compound  space group  system  functional  remark  ionization energy [eV]  observed
stishovite (silicon(IV) oxide)  P4₂/mnm, no. 136  (100) facet, 6.3 Å film  PBE  -  8.7  SiO2 (amorphous): ionisation energy = 9.4 eV
wurtzite mercury(II) sulfide(101̄0) surface  -  3.6 Å film  r²SCAN+D4  -  5.6  HgS (phase not stated): ionisation energy = 5.9 eV (photoelectric threshold)
aluminium nitride  -  (101̄0) surface slab, about 14 Å thick  PW91  -  5.7  -
K₂MgH₂F₂(001) surface  I4/mmm, no. 139  6.6 Å film  PBE  -  4.2  -
BeZnSnGeP₄(100) surface  I4̄, no. 82  13.5 Å film  revPBE  -  4.7  -
Sc₅GaN₆(100) surface  C2/m, no. 12  6.8 Å film  vdW-DF2  -  3.6  -
Ca₃BN₃(110) surface  P4/mmm, no. 123  7.6 Å film  revPBE  -  2.4  -
palladium disulfide  -  two-dimensional (2D) nanosheet  vdW-DF2  -  5.7  -
Cs₂SnBrCl₅(100) surface  I4mm, no. 107  11.1 Å film  PBEsol  -  7.0  -
In₂AlNP₂(112̄0) surface  P3m1, no. 156  7.7 Å film  LDA  -  5.6  -
titanium(IV) oxide(001) surface  Pnma, no. 62  13.5 Å film  LDA+U  -  6.6  TiO2 (P42/mnm): ionisation energy = 7.36 eV (single crystal, (001) face, photoelectron spectroscopy)
4H-SnS2  P63mc  sheet, 1 layer  PBE+D3(BJ)  -  6.7  SnS2 (P-3m1): ionisation energy = 6.44 eV (single crystal, 300 K, slight surface contamination, possible band bending, XPS)
InS  -  sheet  PBEsol  -  6.4  -
ditantalum pentoxide(001) surface  C2/m, no. 12  10.3 Å film  PBEsol  -  6.2  -
orthorhombic germanium(II) sulfide  -  two-dimensional (2D) nanosheet, 2 layers  vdW-DF-C09  -  4.9  GeS (orthorhombic (GeS-type, Pnma)): ionisation energy = 5.7 eV (photoemission)
In2SeS  -  As substituting for Se in a sheet, 1 in 8  r2SCAN  -  6.1  -
Ga4AlP5  -  (100) film, about 9 Å thick ({310} on the underlying cubic axes), with In for the outermost Ga  PBE+D3  -  4.5  -
HfTiS₄  P2/m, no. 10  two-dimensional (2D) nanosheet, 1 layer  HSEsol  -  6.5  -
In₂SbI  P6₃mc, no. 186  two-dimensional (2D) nanosheet, 1 layer  r²SCAN+D3(BJ)  doubtful  4.7  -
In₄GaAs₅(010) surface  Imm2, no. 44  10.8 Å film  PBE  -  4.9  -
GaAl₃PSb₃(010) surface  Cm, no. 8  4.2 Å film  PW91  -  5.1  -
WMoO₄  -  ruthenium dopant on a molybdenum site in a sheet, 1 in 6  r2SCAN  -  6.5  -
zincblende indium monoantimonide(110) surface  -  11.5 Å film  r²SCAN+rVV10  -  4.7  ionisation energy = 4.77 eV (single crystal, (110) face, 300 K, p-type, 5e14 cm-3, photoelectric emission)
SnPtTe₄(110) surface  Imma, no. 74  5.7 Å film  PBEsol  -  4.9  -